We ran r²SCAN on Ti<sub>6</sub>SiN<sub>4</sub> [Cmcm] and found that its cell volume per atom is 11.1 A^3/atom.
We ran r²SCAN on InRuO4 [P21/c] and found that its cell volume per atom is 11.7 A^3/atom.
When Th6Mn23-type Hf<sub>6</sub>Co<sub>23</sub> is calculated with r²SCAN, the cell volume per atom is 12.8 A^3/atom.
When Ag<sub>2</sub>HgTeBr<sub>2</sub> [Cmc2<sub>1</sub>] is calculated with r2SCAN+rVV10, the cell volume per atom is 27.9 A^3/atom.
When Cs<sub>4</sub>AsH [Pmmm] is calculated with HSE06, the cell volume per atom is 64.0 A^3/atom.
When Fe<sub>13</sub>Zn<sub>3</sub> [Pm-3m] is calculated with r²SCAN, the cell volume per atom is 12.0 A^3/atom.
When AgCoPO<sub>4</sub> [Pnma] is calculated with r2SCAN+U+rVV10, the cell volume per atom is 11.7 A^3/atom. As measured, AgCoPO4 (P-1) has a volume of 11.54 Å³/atom (diffraction).
When BaSrAuN [R3m] is calculated with r²SCAN, the cell volume per atom is 26.0 A^3/atom.
When CuBe<sub>2</sub>GaTe<sub>4</sub> [I-4] is calculated with HSE06+D3, the cell volume per atom is 23.6 A^3/atom.
We ran rev-vdW-DF2 on CaIn2F4 [I4/mmm] and found that its cell volume per atom is 17.5 A^3/atom.
We ran r²SCAN on NdFe2Ge2 [I4/mmm] and found that its cell volume per atom is 17.6 A^3/atom.
When Li2CaI4 [C2/m] is calculated with r²SCAN, the cell volume per atom is 37.0 A^3/atom.
When Y<sub>2</sub>SiTe [I4<sub>1</sub>/amd] is calculated with r²SCAN, the cell volume per atom is 27.5 A^3/atom.
When Mn<sub>3</sub>Pd<sub>7</sub> [C2/m] is calculated with r²SCAN, the cell volume per atom is 14.9 A^3/atom.
When In<sub>2</sub>GeS [I-42d] is calculated with r²SCAN, the cell volume per atom is 27.8 A^3/atom.
We ran r²SCAN on C15 ScAl<sub>2</sub> [Fd-3m] and found that its cell volume per atom is 18.0 A^3/atom.